Calculated properties

With PBEsol, we obtain for Mn2PBr (space group Cm, monoclinic) (+2% [100] uniaxial strain) a net magnetization of 0.00 Bohr magnetons per atom.
With PBEsol, we obtain for fluorite-type CoSi2 (space group Fm-3m) an electronic DOS in a window of about ±0.2 eV centered on the Fermi energy of 0.339 states/eV per atom and an average band velocity magnitude at E_F of 7.552 10⁵ m/s.
With PBE, we obtain for SnZnCu2S4 (space group I-42m, tetragonal) ((100) biaxial strain, ε = +2.4%) (remark: doubtful) a mean in-plane stress (negative in compression) of 1.767 GPa.
Calculations on PbGeCl4 (space group R-3m, rhombohedral) with PET-OMat-S (machine-learned potential) yield an enthalpy of formation of -1.07 eV/atom.
With r²SCAN, we obtain for Pt3PdGeSi3 (space group Pm) (+3% biaxial strain in the (100) plane) a V/N of 15.9 Å³/atom.
Calculations on ordered Ge0.375Si0.625 (space group Cm, monoclinic) (-0.75% [100] uniaxial strain) with PBE0@PBE yield a theoretical E_g (direct) of 2.056 eV.
With PBE, we obtain for a two-dimensional crystal of MoTe2 (uniaxial strain ε_yy = -1%, y in-plane and ⊥ shortest lattice vector) an E(ε) − E(0) of 0.937 meV/atom and a uniaxial stress as force per unit width (positive for tension) of -0.876 N/m.
Calculations on TiO2 (space group P42/mnm) (on the lattice of SnO2) with mBJ (remark: doubtful) yield an electron effective mass m* of 0.99 mₑ. Experimentally, unstrained TiO2 (anatase, I41/amd) has an electron mass of 1 m_e (smallest effective mass, slightly oxygen-deficient).
With PBE+D3(BJ), we obtain for V2Hf3Se8Te2 (space group P3m1, trigonal) (+1.5% [1-100] uniaxial strain) an electronic DOS in a window of about ±0.4 eV centered on the Fermi energy of 0.482 states/eV per atom, a spin polarization near the Fermi level of 56.36 %, a largest on-site spin moment of 1.357 Bohr magnetons, an E(ε) − E(0) of 1.319 meV/atom and a tension-positive uniaxial stress of 1.248 GPa.
With PBEsol, we obtain for AuSi4 (space group Ccce) (at 10 GPa) a cell parameter a of 5.468 Å, a b lattice parameter of 9.860 Å, a c of 5.507 Å, a mass density of 6.920 g/cm³, a ⟨d_NN⟩ of 2.387 Å and a d_min(Si–first shell) of 2.359 Å.
Calculations on SnPbO3 (space group Amm2, orthorhombic) (-3% [001] uniaxial strain) with HSE03 yield a theoretical bandgap energy of 2.28 eV. In experiments on unstrained SnPbO3 (Fd-3m), the band gap is 2.8 eV (powder, UV-vis diffuse reflectance).
Calculations on MnY2Be2O7 (space group P-42_1m, tetragonal) with PBE+U yield an enthalpy of formation of -3.07 eV/atom.
Calculations on Ta5Co4P4 (space group I4/m) with PBE yield a V/N of 13.3 Å³/atom.
Calculations on PtMnAs (space group F-43m, cubic) (fixed MnPtSb cell) with PBEsol yield a net magnetization of 1.37 Bohr magnetons per atom.
With PBE+D3(BJ), we obtain for PtHfS4 (space group P2/m, monoclinic) ((100) plane strained biaxially by +2.4%, remaining dimensions unchanged) (remark: without LO-TO splitting) a highest optical phonon frequency at Γ of 334 cm-1.
Calculations on AlBN2 (space group R3m, rhombohedral) with r²SCAN yield a V/N of 8.2 Å³/atom.
With PBEsol, we obtain for LiAgCO3 (space group Cc) a cell parameter a of 9.041 Å, a b lattice parameter of 5.260 Å, a c of 6.158 Å, a mass density of 4.374 g/cm³, a ⟨d_NN⟩ of 1.553 Å and an angle β between the conventional lattice vectors a and c of 115.0 deg.
With PBE0, we obtain for ScB3N4 (space group P3m1, trigonal) a theoretical bandgap energy of 3.38 eV.
With PET-MAD-S 1.6 (machine-learned potential), we obtain for Bi3As5 (space group R3m, rhombohedral) (2 GPa) (remark: doubtful: it relaxed to a cell whose proportions differ from the given one's by over 8%) a V/N of 26.6 Å³/atom.
With PBE, we obtain for KBS2 (space group R3m, rhombohedral) a V/N of 20.4 Å³/atom. In the lab, KBS2 (R-3c) shows a volume of 24.41 Å³/atom (diffraction).
Calculations on KC (space group Immm, orthorhombic) with PBE+D3 yield a relative energy vs. the I41/acd polymorph of 1.740 meV/atom.
Calculations on Fe2Pt3Pd3 (space group P-4m2) with EAM (force field) yield a bulk modulus B_0 of 247 GPa.
Calculations on NbLuSe6 (space group Pm, monoclinic) (3 GPa) with PBE+D3(BJ) yield a longest Se–neighbour distance in the first coordination sphere of 2.835 Å and a ΔV/V_0 of -5.638 %.
Calculations on Ga3Sc2YN6 (space group P3m1, trigonal) (9 GPa) with r²SCAN yield a theoretical E_g (direct) of 1.672 eV.
Calculations on ordered Cd0.5Zn0.5Te (space group R3m, rhombohedral) (sheared by +3.38% between the [1-100] and [11-20] axes) with GLLB-SC yield an electron effective mass m* of 0.09 mₑ.
With r²SCAN, we obtain for CdMg5O6 (space group Cmmm, orthorhombic) (5 GPa) a cell parameter a of 4.300 Å, a b lattice parameter of 12.78 Å, a c of 4.289 Å, a mass density of 4.649 g/cm³, a ⟨d_NN⟩ of 2.078 Å and an avg. NN distance at the Cd site (6 neighbors) of 2.187 Å.
Calculations on Co4MoHf (space group F-43m, cubic) with PET-OMat-S (machine-learned potential) yield an enthalpy of formation of -0.13 eV/atom.
Calculations on GeSSe (space group Pc, monoclinic) with HSE06+D3(BJ) (remark: doubtful: it includes the strain energy of another functional's geometry) yield an energy relative to the ordered I212121 structure of 0.561 meV/atom.
With revPBE+D3(BJ), we obtain for AlAgOSe (space group Pmm2, orthorhombic) (0.5 GPa) a V/N of 22.8 Å³/atom.
With PBEsol, we obtain for MnS (space group P6_3/mmc, hexagonal) (fixed NiS cell) (remark: doubtful) an average band velocity magnitude at E_F of 2.510 10⁵ m/s.
With LDA, we obtain for VNb2N3 (space group P-6m2, hexagonal) (16 GPa) an electronic DOS in a window of about ±0.2 eV centered on the Fermi energy of 0.151 states/eV per atom.
Calculations on Pb2MgTeO6 (space group Fm-3m, cubic) ((001) biaxial strain, ε = +0.75%) with r²SCAN (remark: without LO-TO splitting) yield a highest optical phonon frequency at Γ of 763 cm-1. When unstrained Pb2MgTeO6 (Fm-3m) is measured, the highest zone-centre phonon is 761 cm⁻¹ (powder, Raman).